Calculated properties

BiFTe (space group P6<sub>3</sub>mc) by PET-MAD-S 1.6+D3(BJ) (machine-learned potential) (remark: without LO-TO splitting) -> top zone-centre optical mode 213 cm^-1
Cu2ZnZrS4 (space group I-42m), -1.5% uniaxial strain along [001] by DFT (PBEsol) -> mean transverse normal strain 0.594 %
Co (space group Im-3m) by MACE-MPA-0 (machine-learned potential) -> cell volume per atom 11 Å³ per atom; vs measured: Co (Fm-3m): volume 11.13 Å³/atom (291 K, diffraction)
Pb3C2Ge (space group P3m1) by DFT (PBE) -> density of states within about 0.2 eV of the Fermi energy 0.243 states/eV per atom
MoS<sub>3</sub>SeW (space group P3m1) by GFN1-xTB (tight binding) -> electron band mass 1.05 m_e
Ni (space group I4/mmm) by DFT (LDA) -> ρ 9.624 g/cm^3, nearest-neighbor distance averaged over all atoms 2.370 angstrom, lattice parameter along the a axis 2.855 angstrom, length of lattice vector c 2.485 angstrom, average distance from the Ni site to its 10 nearest neighbors 2.393 angstrom; vs measured: Ni (Fm-3m): density 8.9 g/cm³ (fibre)
Nb<sub>2</sub>NiS<sub>5</sub> (space group Cmcm) by DFT (LDA) -> density of states within about 0.4 eV of the Fermi energy 0.285 states/eV per atom
ordered W<sub>0.75</sub>Mo<sub>0.25</sub>O<sub>3</sub> (space group P4) by PW91+U -> computed band gap 0.7 eV
MgSe<sub>3</sub>Zn<sub>2</sub> (space group P3m1) by DFT (PBE) -> directional harmonic mean hole mass ⟨1/m<sub>h</sub>*⟩⁻¹ 0.300 m_e, polycrystalline shear modulus in the Voigt-Reuss-Hill approximation 20.27 GPa, Hill-averaged Young's modulus 53.90 GPa, elastic stiffness constant C<sub>11</sub> 83.89 GPa, elastic stiffness constant C<sub>12</sub> 38.90 GPa
MnCoPdNi (space group Pmm2) by DFT (PBEsol) -> density of states within about 0.2 eV of the Fermi energy 0.788 states/eV per atom, ⟨v<sub>F</sub>⟩ 2.854 10⁵ m/s, spin polarization near E<sub>F</sub> -52.16 %, maximum site-projected spin moment 3.392 μB
LaO<sub>3</sub>Y (space group P3m1) by DFT (LDA) -> electron band mass 0.97 m_e
B<sub>5</sub>GaP<sub>6</sub> (space group Cm) by PBE+D3(BJ) -> computed E<sub>g</sub>^dir 0.439 eV
palmierite-type O<sub>8</sub>Sr<sub>3</sub>V<sub>2</sub>, ε_[0001] = +1.2%, uniaxial by DFT (PBEsol) -> lattice parameter along the a axis 5.557 angstrom, length of lattice vector c 20.29 angstrom, ρ 4.524 g/cm^3, nearest-neighbor distance averaged over all atoms 1.889 angstrom, d<sub>min</sub>(V–first shell) 1.701 angstrom, distance from vanadium to the furthest atom in its first coordination sphere 1.716 angstrom; vs measured: unstrained O8Sr3V2 (R-3m): a = 5.62, c = 20.113 Å (powder, 295 K, X-ray diffraction)
Cd2HgS3 (space group Imm2), -0.75% biaxial strain in the (001) plane by MACE-MPA-0+D3(BJ) (machine-learned potential) -> frequency of the lowest Γ-point optical mode (negative values denote imaginary frequencies) 28.32 cm^-1
AlH<sub>3</sub>O<sub>3</sub> (space group P2<sub>1</sub>2<sub>1</sub>2<sub>1</sub>), +2% equibiaxial strain in (001), other strain components zero by PBE0@PBE -> computed E<sub>g</sub>^dir 8.075 eV
hexagonal SeZn, ε_[0001] = +0.8%, uniaxial by Stillinger-Weber (force field) -> ΔE vs. the undeformed cell 0.360 meV atom⁻¹, axial stress under uniaxial loading (tensile positive) 0.639 GPa
HfO<sub>6</sub>Sr<sub>2</sub>Ti (space group I4/m) by DFT (PBE) (remark: without LO-TO splitting) -> top zone-centre optical mode 796 cm^-1
ordered W<sub>0.5</sub>Mo<sub>0.5</sub>O<sub>2</sub> (space group P-6m2), ε_[1-100] = +1%, uniaxial by DFT (LDA) -> frequency of the lowest Γ-point optical mode (negative values denote imaginary frequencies) 31.71 cm^-1
GdZn2Ge (space group Pnma) by PBE+U -> net magnetic moment μ 0.0 μB/atom
GaAl4 (space group I4/mmm) by DFT (PBE) -> cell volume per atom 17 Å³ per atom
AgCoZn<sub>2</sub> (space group P4/mmm), biaxial ε<sub>∥</sub> = +0.5%, (001) plane by DFT (PBE) -> frequency of the lowest Γ-point optical mode (negative values denote imaginary frequencies) 92.41 cm^-1
CdF<sub>7</sub>Li<sub>2</sub>V (space group Imma) by PBE+U -> net magnetic moment μ 0.2 μB/atom
TiSn4S10 (space group P-3m1) by DFT (LDA) -> electron band mass 0.87 m_e
ScVCl8 (space group P2) by PBE+D3(BJ) (remark: without LO-TO splitting) -> top zone-centre optical mode 441 cm^-1